Computed values

According to PBE, AlSn (space group Pm3̄m) has a density of states within about 0.2 eV of the Fermi level of 0.518 states/eV per atom.

According to r2SCAN, InGa₂Sb₃ (space group Imm2) has a volume of 30.9 Å³ per atom.

At the PBEsol level, Zn2SeTe (space group P3m1) (+2% biaxial strain in the (0001) plane) shows a volume of 25.7 Å³ per atom.

According to PBEsol, HfSiO₄ (space group P2₁) has a shortest distance from Hf to its first shell of neighbours of 1.917 Å and a longest distance from Hf to its first shell of neighbours of 1.949 Å.

At the rev-vdW-DF2 level, Mo₂S₃Te (space group P3m1) shows a formation energy of -0.79 eV per atom.

At the LDA level, CdZnS2 (space group P3m1) (remark: doubtful: it includes the strain energy of another functional's geometry) shows an energy relative to the R3m structure of 1.42 meV/atom.

At the r2SCAN+D3(BJ) level, β-CuCl shows a volume of 18.8 Å³ per atom. Experiment gives CuCl (P63mc) a volume of 21.25 Å³/atom (diffraction).

At the PET-OMat-S (machine-learned potential) level, RuPdGe (space group P4/nmm) (+1.5% biaxial strain parallel to (001)) shows an energy relative to the unstrained cell of 2.901 meV/atom and a mean in-plane stress, positive in tension of 1.901 GPa.

According to PBEsol, ScYO3 (space group Cm) has a computed band gap of 3.77 eV. When ScYO3 (phase not stated) is measured, the band gap is 5.8 eV (film, co-sputtered on Ge).

At the r2SCAN level, a 2D sheet of ReMoTe₄ shows a work function of 4.53 eV.

At the PBE level, h-WO₃ (space group P6/mmm) (under an applied pressure of 10 GPa) shows a computed band gap of 0.72 eV. When WO3 (hexagonal, P6/mmm) is measured, the band gap is 2.74 eV (nanostructure, UV-vis diffuse reflectance).

At the optB88-vdW level, Al₂TeSe (space group R3m) shows a computed smallest direct gap of 1.228 eV.